Calculated properties

ZnInGaTe4 [I-4] | GGA-PBE (remark: doubtful: it includes the strain energy of another functional's geometry) | energy of mixing from ZnIn2Te4 and ZnGa2Te4 in the I-4 structure 1.866 meV/atom
InAl3As4 [P-4m2], neutral As vacancy (next to 2 Al and 2 In), 32-atom cell | LDA (remark: doubtful) | net spin moment of the cell 0.003 μB | largest spin moment on one atom 0.000 μB
hexagonal TiMo3N4 [P-6m2, No. 187], substitutional Sb on the Mo site (SbMo) (site 2 of 2), 1/12 substitution | r²SCAN | density of states within about 0.4 eV of the Fermi level 0.393 states/eV per atom
(1 0 0) monoclinic WMoSi4 surface [C2/m, No. 12], 7.9 Å thick film | WC (remark: doubtful: it includes the strain energy of another functional's geometry) | surface energy 2.6 J/m2
cubic In3GaP4 [P-43m, No. 215] | r²SCAN | calculated widest gap near the Fermi level 1.224 eV | calculated gap between filled and empty levels 1.224 eV; vs observed: In0.75Ga0.25P (P63mc): band gap 1.6 eV (nanostructure, 10 K, photoluminescence assigned to band-to-band emission)
GeSi2C2Sn [P3m1], (11-20) surface, 5.2 Å film | GGA-PBEsol | electron affinity 4.5 eV
(0 0 1) monoclinic Pd3Ni surface [C2/c, No. 15], 4.4 Å thick film | GGA-PBEsol | mean distance to the nearest neighbour 2.552 Å | distance between the film's outermost nuclei 2.272 Å | shortest distance between two atoms 2.403 Å
WSnSe4 [P-6m2], Ta substituting for W, 1 in 4 | LDA (remark: doubtful: it includes the strain energy of another functional's geometry) | substitution energy -1.4 eV
(11-20) rhombohedral CoFe surface [R-3m, No. 166], 7.6 Å thick film | MACE-MPA-0 (machine-learned potential) | surface energy 2.4 J/m2
(1 1 0) AlAs surface, 12.2 Å thick film | GGA-PBEsol | electron affinity 4.4 eV; vs observed: AlAs (F-43m): electron affinity 3.5 eV (300 K)
trigonal SnGe7 [P3m1, No. 156], neutral Ge vacancy defect (VGe) (site 6 of 7), 32-atom simulation cell | GGA-PBEsol (remark: doubtful) | net spin moment of the cell 0.486 μB | largest spin moment on one atom 0.019 μB
tetragonal Mg3PbO4 [I4mm, No. 107] | PBE+D3(BJ) | formation energy -2.0 eV/atom
Na3K2F5 [R-3m], neutral H interstitial, 30-atom cell | PBE0@PBE | calculated widest gap near the Fermi level 5.228 eV | calculated gap between filled and empty levels 5.228 eV | net spin moment of the cell 1 μB | largest spin moment on one atom 0.252 μB
(0 0 1) cristobalite-type GeO2 surface [P4_12_12, No. 92], 5.5 Å thick film | HSE06@PBE | electron affinity 5.7 eV
monoclinic InAlO3 [Cm, No. 8] | GGA-PBE (remark: doubtful: it includes the strain energy of another functional's geometry) | formation energy -2.1 eV/atom
rhombohedral KRbSn2O3 [R-3m, No. 166] | PW91 | hole mass (harmonic mean over directions) 0.213 m_e